Simulation summary

EuKS4Si in P21 by BEEF-vdW => volume 26.9 Å³/atom [expt.: volume = 24.64 Å³/atom (170 K, diffraction)]
LiN3 in C2/m by r²SCANh => volume 10.7 Å³/atom